compound & space group & theory & remark & B/G & speed of longitudinal sound waves [km s⁻¹] & v$_{t}$ [km s⁻¹] & Debye-averaged speed of sound [km s⁻¹] & Debye temp. [K] & minimum phonon thermal conductivity [W/(m·K)] & experiment \\
\hline
triclinic CoTe$_{6}$O$_{13}$ & #2 & r2SCAN+U & - & 1.49 & 3.91 & 2.33 & 2.58 & 315 & 0.81 & - \\
triclinic Nb$_{2}$NiTe$_{2}$O$_{10}$ & #2 & r2SCAN+U & - & 1.24 & 4.98 & 3.11 & 3.42 & 436 & 1.1 & - \\
rhombohedral Y-Ru-Pt compound Y$_{4}$Ru$_{2}$Pt & #166 & DFT (r2SCAN) & metallic, and in good metals electrons carry most of the heat & 2.85 & 4.18 & 2.05 & 2.30 & 242 & 0.58 & - \\
hexagonal calcium carbide (CaC$_{6}$) & #194 & DFT (r2SCAN) & metallic, and in good metals electrons carry most of the heat & 1.53 & 11.1 & 6.56 & 7.27 & 993 & 2.8 & CaC6 (R-3m): Debye temperature 598 K (calorimetric, relaxation calorimetry) \\
orthorhombic calcium tin telluride (Ca$_{3}$SnTe$_{4}$) & #65 & r2SCAN+rVV10 & - & 1.63 & 4.01 & 2.33 & 2.59 & 242 & 0.48 & - \\
C10H2F4 & P21/c & r2SCAN+rVV10 & - & 2.78 & 3.38 & 1.67 & 1.87 & 246 & 0.73 & - \\
cubic silver aluminum chromium telluride (AgAlCr$_{4}$Te$_{8}$) & #216 & r2SCAN+rVV10 & - & 2.40 & 3.91 & 2.02 & 2.26 & 225 & 0.49 & - \\
monoclinic barium silver indium selenide (BaAgInSe$_{3}$) & #11 & r2SCAN+rVV10 & - & 2.09 & 3.37 & 1.82 & 2.03 & 203 & 0.44 & - \\
tetragonal Ti-Cu-Ga compound Ti$_{3}$CuGa$_{2}$ & #123 & DFT (r2SCAN) & metallic, and in good metals electrons carry most of the heat & 1.79 & 5.94 & 3.36 & 3.73 & 450 & 1.2 & - \\
tetragonal Cu-Ag-Au compound CuAg$_{2}$Au$_{5}$ & #139 & DFT (r2SCAN) & metallic, and in good metals electrons carry most of the heat & 4.98 & 3.36 & 1.34 & 1.52 & 176 & 0.51 & - \\
GeSb3 & R-3m & r2SCAN+rVV10 & metallic, and in good metals electrons carry most of the heat & 3.07 & 2.91 & 1.38 & 1.56 & 152 & 0.34 & - \\
tetragonal Sr-Ni-Pt-Ga compound Sr$_{2}$NiPt$_{3}$Ga$_{4}$ & #115 & DFT (r2SCAN) & metallic, and in good metals electrons carry most of the heat & 4.88 & 3.70 & 1.49 & 1.68 & 187 & 0.52 & - \\
orthorhombic magnesium antimonide (MgSb) & #61 & r2SCAN+rVV10 & - & 2.02 & 4.09 & 2.23 & 2.49 & 248 & 0.53 & - \\
orthorhombic Ti-Rh-Zn compound Ti$_{6}$RhZn$_{5}$ & #71 & DFT (r2SCAN) & metallic, and in good metals electrons carry most of the heat & 2.68 & 5.38 & 2.69 & 3.01 & 362 & 0.97 & - \\
MnSnS4 & P2/m & r2SCAN+rVV10 & - & 1.62 & 4.13 & 2.41 & 2.67 & 289 & 0.66 & - \\
cubic Zr-Ti-Cu compound ZrTiCu$_{2}$ & #225 & DFT (r2SCAN) & metallic, and in good metals electrons carry most of the heat & 3.54 & 5.07 & 2.30 & 2.59 & 306 & 0.85 & - \\
tetragonal V-Sn compound V$_{8}$Sn & #139 & DFT (r2SCAN) & metallic, and in good metals electrons carry most of the heat & 2.56 & 6.03 & 3.05 & 3.42 & 420 & 1.1 & - \\
orthorhombic Sn$_{2}$TeSe & #26 & r2SCAN+rVV10 & - & 1.56 & 2.90 & 1.70 & 1.89 & 181 & 0.36 & - \\
tetragonal Sc-Mg-Zr compound Sc$_{4}$Mg$_{5}$Zr & #123 & DFT (r2SCAN) & metallic, and in good metals electrons carry most of the heat & 1.81 & 5.84 & 3.29 & 3.66 & 384 & 0.86 & - \\
orthorhombic La-Y-Sn compound LaY$_{2}$Sn$_{7}$ & #65 & DFT (r2SCAN) & metallic, and in good metals electrons carry most of the heat & 1.75 & 3.90 & 2.22 & 2.47 & 245 & 0.52 & - \\
monoclinic Ti-V-Mo compound Ti$_{2}$VMo$_{6}$ & #12 & DFT (r2SCAN) & metallic, and in good metals electrons carry most of the heat & 2.93 & 6.06 & 2.94 & 3.30 & 395 & 1.1 & - \\
CrHfN2 & I41/amd & DFT (r2SCAN) & metallic, and in good metals electrons carry most of the heat & 1.49 & 6.65 & 3.95 & 4.38 & 594 & 1.7 & - \\
hexagonal titanium copper selenide (Ti$_{6}$CuSe$_{2}$) & #189 & DFT (r2SCAN) & metallic, and in good metals electrons carry most of the heat & 1.90 & 6.31 & 3.51 & 3.91 & 465 & 1.2 & - \\
orthorhombic potassium tantalum sulfide (K$_{3}$TaS$_{4}$) & #62 & r2SCAN+rVV10 & - & 2.24 & 3.33 & 1.76 & 1.97 & 192 & 0.41 & - \\